Crystal & Symmetry & Method & Theoretical band gap [eV] & lab value \\
\hline
ZrNCl & No. 129 & r²SCAN+D4 & 2.66 & ZrNCl (R-3m): band gap = 3.0 eV \\
Sr-Mg-Zn compound SrMg3Zn & No. 129 & PBEsol & 0.00 & - \\
barium titanium oxide BaTi2O5 & No. 5 & HSE06 & 3.68 & band gap = 3.4 eV (single crystal, optical absorption edge) \\
barium mercury cadmium telluride Ba2HgCdTe4 & No. 11 & HSE06 & 1.76 & - \\
magnesium palladium oxide Mg2PdO4 & No. 74 & HSE06 & 2.46 & - \\
α-Ta3Ge & - & r²SCAN+rVV10 & 0.00 & Ta3Ge (A15 (Cr3Si type), Pm-3n): band gap = 0 eV (a metal, no gap) \\
3R-LiTiS2 & No. 166 & r²SCAN & 0.00 & - \\
Li3BeAsS & P4/nmm & HSE06 & 1.88 & - \\
In(NO3)2F & No. 2 & r²SCAN+rVV10 & 3.14 & - \\
sodium calcium nitride NaCa3N & No. 156 & r²SCAN & 0.00 & - \\
K2WS4 & Pnma & HSE06 & 2.57 & - \\
copper scandium chloride CuScCl4 & No. 63 & r²SCAN+D4 & 1.37 & - \\
beryllium palladium oxide Be4PdO5 & No. 131 & HSE06 & 1.93 & - \\
SrGaAsO & No. 186 & r²SCAN & 1.77 & - \\
Fr2PoO3 & P21/c & an optimally tuned hybrid with spin-orbit coupling & 5.18 & - \\
cesium gallium hydride CsGaH4 & No. 160 & HSE06 & 5.98 & - \\
InAlSiS4 & I222 & HSE06 & 3.29 & - \\
PbHgSe2 & P3m1 & HSE06 & 1.05 & - \\
RbGeI3 & No. 161 & HSE06 & 1.30 & - \\
MgTeO4 & No. 65 & DD-r²SCANH with spin-orbit coupling & 4.16 & - \\
Rb3Sn2O3Br & P-3m1 & r²SCAN+rVV10 & 2.62 & - \\
calcium magnesium germanide CaMgGe & No. 62 & HSE06 & 0.29 & - \\
L21 Fe2CrSi & - & PBE & 0.00 & - \\
Y2ONF & No. 164 & HSE06 & 4.92 & - \\